At the PBE+D3(BJ) level, AsTaF8 in Cmmm (at 1 GPa) shows a largest Ta–ligand distance in the first coordination shell of 1.954 Å and a volume strain ε$_{V}$ of -6.102 %.
At the PBE+D3(BJ) level, Hf3ZrS7Se in Cm (-2.4% uniaxial strain along [010]) shows a largest Zr–ligand distance in the first coordination shell of 2.667 Å and an average strain perpendicular to the loading direction of 0.389 %.
At the PBE0@PBE level, Ge2N2O in Cmc21 (+1% biaxial strain in the (001) plane, other dimensions held) shows a calculated minimum vertical band gap of 4.965 eV.
At the PET-OMat-S (machine-learned potential) level, NaKCl$_{2}$ in P-3m1 (under biaxial strain of +0.75% in the (0001) plane) shows a cell volume per atom of 27.9 A^3/atom.
According to TASK, AgTlTe in Pnma (+1.6% biaxial strain in the (001) plane) (remark: doubtful) has a reciprocal of the direction-averaged inverse hole effective mass of 0.675 m_0.
According to DFT-PBEsol, NbWGe2Si2 in Cm (-1% biaxial strain in the (001) plane) has a lattice parameter a of 8.700 Å, a b of 3.249 Å, a unit cell dimension c of 6.603 Å, a D$_{calc}$ of 9.156 g cm⁻³, a mean nearest-neighbour distance of 2.648 Å and a shortest center-to-vertex distance in the Nb coordination polyhedron of 2.669 Å.
According to DFT-PBE, Pb$_{2}$TaCGe$_{2}$ in P3m1 (1 GPa) has a cell volume per atom of 22.5 A^3/atom.
At the DFT-PBEsol level, CoTa in Pm-3m (remark: not the ground state) shows a magnetization M of 0.79 μB per atom.
At the DFT-PBE level, InNdBa$_{2}$ in Fm-3m shows an average DOS within approximately ±0.2 eV of the Fermi level of 5.077 states/eV per atom, a Fermi-surface average of v$_{F}$ of 0.673 10⁵ m/s, a degree of spin polarisation around E$_{F}$ of 82.59 % and a highest spin magnetic moment among all atomic sites of 3.477 Bohr magnetons.
According to DFT-r2SCAN, γ-titanium aluminide in P4/mmm has an average DOS within approximately ±0.2 eV of the Fermi level of 0.800 states/eV per atom, a Fermi-surface average of v$_{F}$ of 4.082 10⁵ m/s, a Hill shear modulus of 77.75 GPa, a VRH-averaged elastic modulus E of 191.9 GPa, a polycrystalline Poisson's ratio ν (Hill average) of 0.234 and a longitudinal wave velocity of the polycrystalline aggregate of 7.608 km/s. In experiments on TiAl (L1_0, P4/mmm), the Young's modulus is 173 GPa (298 K). In experiments on TiAl (γ, P4/mmm), the shear modulus is 75.7 GPa (298 K) and the Poisson's ratio is 0.238.
At the DFT-PBEsol level, MoV$_{4}$Ti in F-43m shows a cell volume per atom of 14.0 A^3/atom.
According to rev-vdW-DF2, TaInN$_{2}$F$_{2}$ in P-4m2 has a m$_{e}$* of 0.29 m_0.
At the DFT-PBEsol level, Mo$_{3}$TiN$_{4}$ in C2/m shows a D$_{calc}$ of 8.391 g cm⁻³, a mean nearest-neighbour distance of 2.132 Å, a lattice parameter a of 12.19 Å, a b of 2.834 Å, a unit cell dimension c of 4.894 Å and a cell angle beta (conventional cell) of 113.5 °.
At the MEAM (force field) level, Ni$_{2}$FeMn in Cmmm (under biaxial strain of +2.4% in the (100) plane) shows a cell volume per atom of 12.0 A^3/atom.
According to DFT-PBE, NiWO4 in P2/c (+1.2% uniaxial strain along [100]) has a reciprocal of the direction-averaged inverse hole effective mass of 2.522 m_0, a highest spin magnetic moment among all atomic sites of 1.558 Bohr magnetons, a total energy per atom referenced to zero strain of 0.618 meV per atom and a stress along the uniaxial loading direction (positive for tension) of 1.753 GPa. When unstrained NiWO4 (P2/c) is measured, the ordered moment is 2.25 μB (single crystal, for Ni, single-crystal neutron diffraction).
At the PET-MAD-S 1.6 (machine-learned potential) level, TaSiC$_{2}$ in P3m1 shows a cell volume per atom of 12.2 A^3/atom.
At the LAK level, CrVO4-type PVO$_{4}$ (spin-polarized, FM) shows a highest spin magnetic moment among all atomic sites of 1.885 Bohr magnetons. Experimentally, PVO4 (Cmcm) has an ordered moment of 0.8 μB (for V, at 2 K, by neutron diffraction, on a powder).
According to DFT-PBE, ZrGeO4 in I-4m2 has a B$_{0}$ of 166 GPa. When ZrGeO4 (I41/a) is measured, the bulk modulus is 238 GPa (high-pressure angle-dispersive powder X-ray diffraction).
At the DFT-r2SCAN level, an atomically thin sheet of GeSb$_{2}$S$_{4}$ (remark: doubtful) shows an electron affinity of 4.77 eV.
According to DFT-PBEsol, Zn$_{2}$SrPAs in P3m1 has a m$_{e}$* of 0.16 m_0.
At the DFT-PBE level, DyNiGa4 in Cmcm shows a cell volume per atom of 17.2 A^3/atom.
At the DFT-r2SCAN level, Al$_{2}$PAs in P3m1 (+1% [11-20] uniaxial strain) shows a static dielectric constant κ of 9.9.
At the DFT-PBEsol level, an atomically thin sheet of lutetium chloride (LuCl$_{3}$) shows a calculated minimum vertical band gap of 5.333 eV.
According to DFT-PBEsol, NbTa2 in P-3m1 (on the lattice of NbW2) (remark: doubtful) has a Fermi-surface average of v$_{F}$ of 4.239 10⁵ m/s.